Calculated properties

Task: estimate the DFT (r2SCAN) result for Ti6CoGa2 (P-62m).
Answer: volume 15.9 Å^3/atom

Q: What does DFT (r2SCAN) give for TlTiVO6 (P4_2nm, tetragonal)?
A: The volume is 11.3 Å^3/atom.

Q: What does DFT (r2SCAN) give for PtAu2Ga6 (Immm, orthorhombic)?
A: The volume is 18.4 Å^3/atom.

Q: What does DFT (r2SCAN) give for SrMnGe3 (P6_3/mmc, hexagonal)?
A: The volume is 19.8 Å^3/atom.

Task: estimate the DFT (r2SCAN) result for CaCuMg14O16 (P4/mmm, tetragonal).
Answer: volume 9.6 Å^3/atom

Q: What does DFT (r2SCAN) give for Sc2Zr3Ge4 (P21/c)?
A: The volume is 19.7 Å^3/atom.

Q: What does r2SCAN+rVV10 give for GaTeSe2 (Pm, monoclinic)?
A: The volume is 29.1 Å^3/atom.

Q: What does DFT (r2SCAN) give for hannebachite (Ca2(SO3)2·H2O)?
A: The volume is 13.0 Å^3/atom.
Experimentally, it has a volume of 13.05 Å³/atom (diffraction).